Computed values

Task: estimate the r2SCAN+D3 result for alpha-manganese monoarsenide [No. 194].
Answer: average volume per atom 17.0 Å³/atom
Experiment gives MnAs (Pnma) a volume of 16.73 Å³/atom (diffraction).

Q: What does optB86b-vdW give for strontium monoaluminate [No. 4]?
A: The average volume per atom is 13.7 Å³/atom.
In the lab, it shows a volume of 13.71 Å³/atom (diffraction).

Q: What does r2SCAN+D3 give for Na2Ti2As2O [No. 139]?
A: The m_spin(Ti) is 0.47 μB.

Task: estimate the PBE+D3 result for Heusler Pd2ZrAl.
Answer: heat of formation -0.81 eV atom⁻¹

Q: What does PBEsol give for rhombohedral bismuth(III) telluride [No. 166] (lattice parameters and atomic positions from r2SCAN+rVV10) (remark: on the structure from r²SCAN+rVV10)?
A: The high-frequency dielectric constant ε_∞ is 29.4.
Measurements on it find an electronic permittivity of 85 (single crystal, in the basal plane, infrared optics).

Task: estimate the BEEF-vdW result for orthorhombic calcium zirconium oxide [No. 62].
Answer: average volume per atom 13.3 Å³/atom
In experiments on it, the volume is 12.87 Å³/atom (diffraction).

Q: What does PBE give for pyrochlore lanthanum hafnium oxide [No. 227] (remark: the highest polar mode's)?
A: The Γ-point TO mode frequency is 474 cm⁻¹.

Task: estimate the PBE0 result for double perovskite cesium sodium iron chloride (remark: the highest polar mode's).
Answer: Γ-point TO mode frequency 247 cm⁻¹

Q: What does PBEsol give for crednerite CuMnO2?
A: The single-crystal elastic constant C33 is 380 GPa, the single-crystal elastic constant C44 is 29.8 GPa and the single-crystal elastic constant C66 is 38.6 GPa.

Task: estimate the BEEF-vdW result for pyrochlore yttrium dititanate.
Answer: average volume per atom 12.0 Å³/atom
Experimentally, it has a volume of 11.70 Å³/atom (293 K, diffraction).

Q: What does r2SCANh give for Li2SO4·H2O [No. 4] (with r2SCAN cell and atomic positions)?
A: The computed lowest direct bandgap is 7.41 eV.

Task: estimate the revTPSS result for NaSi3BO8 [P-1].
Answer: average volume per atom 11.6 Å³/atom
When it is measured, the volume is 11.33 Å³/atom (diffraction).

Q: What does PBE+D3 give for monoclinic NiP2 [C2/c] (remark: D3 may have made this false)?
A: The lattice parameter a is 6.280 Å, the cell length b is 5.578 Å, the c is 5.587 Å and the β is 119.92 °.
Measurements on NiP2 (C2/c) find a = 6.374, b = 5.616, c = 5.629 Å (single crystal, 100 K, single-crystal X-ray diffraction, on the paper's own axes).

Q: What does vdW-DF-cx give for pyrite iron disulphide?
A: The heat of formation is -0.70 eV atom⁻¹.
Experimentally, FeS2 (Pa-3) has a formation enthalpy of -178.2 kJ/mol.

Q: What does RPBE give for LiMgVO4 [Cmcm] (remark: of the electrons alone, at long wavelengths)?
A: The optical index n is 1.87 and the optical birefringence is 0.0234.

Q: What does r²SCAN give for chalcopyrite CdSiAs2 [I-42d] (on the r2SCAN+D4 structure) (remark: of the electrons alone, at long wavelengths)?
A: The optical index n is 3.36 and the optical birefringence is 0.0161.